Calculated properties

Q: What does PET-OMAD-S+D3(BJ) (machine-learned potential) give for monoclinic NbSI₂ [C2, no. 5] (remark: doubtful: it relaxed to a cell whose proportions differ from the given one's by over 8%)?
A: The shear modulus (Hill average) is 23.55 GPa, the Young's modulus (Hill average) is 56.43 GPa and the Poisson's ratio (Hill average) is 0.198.

Task: estimate the PET-MAD-S 1.6 (machine-learned potential) result for ScAg2GaS4 [P1].
Answer: shear modulus (Hill average) 12.08 GPa, Young's modulus (Hill average) 33.82 GPa, highest zone-centre vibration of the computed cell 381.8 cm⁻¹, energy relative to the I-4 order -2.053 meV/atom, Poisson's ratio (Hill average) 0.400 and longitudinal speed of sound in a polycrystal 4.163 km/s

Task: estimate the SevenNet-l3i5 (machine-learned potential) result for hexagonal Sc₃NiGa₂Al₃ [P6̄2m, no. 189].
Answer: shear modulus (Hill average) 34.79 GPa, Young's modulus (Hill average) 92.82 GPa, elastic constant C11 135.5 GPa, elastic constant C12 72.68 GPa, elastic constant C13 76.41 GPa and elastic constant C33 118.0 GPa

Q: What does MACE-MPA-0 (machine-learned potential) give for rock-salt HfN [Fm-3m]?
A: The shear modulus (Hill average) is 128.6 GPa, the Young's modulus (Hill average) is 335.1 GPa, the elastic constant C11 is 505.8 GPa, the elastic constant C12 is 172.2 GPa, the elastic constant C44 is 108.0 GPa and the Poisson's ratio (Hill average) is 0.303.
Experimentally, it has a shear modulus of 174 GPa (rock salt), a Young's modulus of 420 GPa (ceramic, 298 K, stoichiometric, porosity unknown), a C11 of 679 GPa (295 K, neutron scattering), a C12 of 119 GPa (rock salt), a C44 of 150 GPa (rock salt) and a Poisson's ratio of 0.28 (sound velocity).

Q: What does PET-OMAD-S (machine-learned potential) give for SrScS2 [R-3m]?
A: The shear modulus (Hill average) is 47.32 GPa, the Young's modulus (Hill average) is 117.8 GPa, the elastic constant C11 is 132.6 GPa, the elastic constant C12 is 39.18 GPa, the elastic constant C13 is 55.74 GPa and the elastic constant C33 is 128.3 GPa.

Task: estimate the MACE-MPA-0 (machine-learned potential) result for orthorhombic PuGa [Cmmm, no. 65].
Answer: shear modulus (Hill average) 33.66 GPa, Young's modulus (Hill average) 87.37 GPa and Poisson's ratio (Hill average) 0.298

Task: estimate the PET-OMAD-S (machine-learned potential) result for tetragonal Sc₅Ag₄Zn [P4/mmm, no. 123].
Answer: shear modulus (Hill average) 33.45 GPa, Young's modulus (Hill average) 88.49 GPa, elastic constant C11 106.0 GPa, elastic constant C12 71.03 GPa, elastic constant C13 72.19 GPa and elastic constant C33 106.1 GPa

Task: estimate the SevenNet-l3i5 (machine-learned potential) result for rhombohedral Co₄ZnSi₃ [R3, no. 146].
Answer: shear modulus (Hill average) 78.96 GPa, Young's modulus (Hill average) 209.4 GPa, elastic constant C11 314.1 GPa, elastic constant C12 150.5 GPa, elastic constant C13 142.2 GPa and elastic constant C33 307.6 GPa

Task: estimate the SevenNet-l3i5 (machine-learned potential) result for cubic Y₃InN [Pm3̄m, no. 221].
Answer: shear modulus (Hill average) 41.57 GPa, Young's modulus (Hill average) 106.4 GPa, elastic constant C11 141.3 GPa, elastic constant C12 49.89 GPa, elastic constant C44 39.02 GPa and Poisson's ratio (Hill average) 0.279

Task: estimate the GGA-PBEsol result for tetragonal TiCoNi₂Ge₂ [P4mm, no. 99] (remark: doubtful: the cell is unstable against strain in DFT).
Answer: shear modulus (Hill average) 44.34 GPa, Young's modulus (Hill average) 122.0 GPa, elastic constant C11 202.3 GPa, elastic constant C12 131.4 GPa, elastic constant C13 136.6 GPa and elastic constant C33 284.8 GPa

Q: What does PET-OMat-S (machine-learned potential) give for monoclinic Ta₈Nb₂Ni [C2/m, no. 12]?
A: The shear modulus (Hill average) is 39.92 GPa, the Young's modulus (Hill average) is 111.9 GPa, the Poisson's ratio (Hill average) is 0.401, the longitudinal speed of sound in a polycrystal is 4.087 km/s, the transverse speed of sound in a polycrystal is 1.660 km/s and the elastic Debye temperature is 215.0 K.

Task: estimate the SevenNet-l3i5 (machine-learned potential) result for Ca2HfBiO6 [P21/c].
Answer: shear modulus (Hill average) 66.81 GPa, Young's modulus (Hill average) 171.9 GPa, highest zone-centre vibration of the computed cell 689.0 cm⁻¹, Poisson's ratio (Hill average) 0.287, longitudinal speed of sound in a polycrystal 5.755 km/s and transverse speed of sound in a polycrystal 3.147 km/s